Computed values

According to LDA, cubic TiC (at 6 GPa) has a cell volume per atom of 9 Å³/atom. Measurements on TiC (Fm-3m) at ambient pressure find a volume of 10.13 Å³/atom (diffraction).